DFT results

formula; symmetry; system; experiment; functional; remark; result
ScIrGa₂; Cmcm; uniaxial strain ∥ [010]: +3%; -; optB88-vdW; -; calculated band gap 0.0 eV
ZnNbF₆; P312; +2.4% isotropic strain within the (0001) plane; -; OFR2; -; "density of states within about 0.2 eV of the Fermi level 1.604 states/eV per atom; energy relative to the unstrained cell 2.830 meV/atom; mean in-plane stress, positive in tension 1.437 GPa"
Ta₈Ga; I4/mmm; -; -; AM05; -; density of states within about 0.2 eV of the Fermi level 0.968 states/eV per atom
Lu₃CuO₆; P1̄; -; -; HSE06; -; "lattice constant a 3.473 Å; lattice constant b 5.320 Å; lattice constant c 6.804 Å; density 9.252 g/cm³; mean distance to the nearest neighbour 2.006 Å"
CaIn₂SiGe; C2/m; -; -; rev-vdW-DF2; doubtful: it includes the strain energy of another functional's geometry; energy of mixing from CaIn2Ge2 and CaIn2Si2 in the P-3m1 structure 1.034 meV/atom
HfSeTe; P3m1; at a pressure of 3 GPa; -; r2SCAN+rVV10; without LO-TO splitting; highest zone-center phonon 213 cm-1
Pt; Fm-3m; -; plasma energy 5.15 eV (Drude fit by eye to infrared optical constants); LDA; -; "density of states within about 0.2 eV of the Fermi level 1.847 states/eV per atom; mean Fermi velocity 4.250 10⁵ m/s; Drude plasma energy (mean over directions) 8.728 eV; resistivity times mean free path, ρλ (mean over directions) 3.488 10⁻¹⁶ Ω m²"
NbW2CN2; Cm; -; -; r2SCAN; -; formation energy -0.6 eV/atom
ScTi₄Cu; P4/mmm; -; -; PBEsol; -; bulk modulus 100 GPa
VW; Fd-3m; +1.5% biaxial strain in the (111) plane, other dimensions held; -; r2SCAN+SOC; -; "density of states within about 0.2 eV of the Fermi level 0.966 states/eV per atom; mean Fermi velocity 4.713 10⁵ m/s; energy relative to the unstrained cell 10.92 meV/atom; mean in-plane stress, positive in tension 7.663 GPa"
Sc₂Ir₃Zn; P3̄m1; -; -; PBEsol; -; "lowest optical phonon at the zone centre (negative if imaginary) 113.7 cm⁻¹; resistivity from phonons at 300 K (in the basal plane) 4.718 μΩ cm; resistivity from phonons at 300 K (along c) 4.397 μΩ cm; electron-phonon coupling constant λ 0.144; electrons' mean free path at 300 K 27.40 nm"
V₄CP₂N; P3̄m1; -; -; HSE12; -; density of states within about 0.2 eV of the Fermi level 0.382 states/eV per atom
tetragonal zircon BiVO4; I41/amd; -; BiVO4 (phase not stated): refractive index 2.45 (at 670 nm, mean index); HSE06+BSE; -; "binding energy of the lowest direct exciton 0.414 eV; energy of the lowest bright exciton 3.462 eV; refractive index at 589 nm with excitons 2.526"
Mg₄CuAg₃Al₄; P2/m; -; -; r2SCAN+rVV10; -; volume 17 Å³/atom
YCu₄Zn₂; I4/mmm; +1.5% isotropic strain within the (001) plane; -; BLYP; -; calculated band gap 0.0 eV
Mg₂SnGeO₆; R3; -; -; HSE06; -; calculated band gap 5.1 eV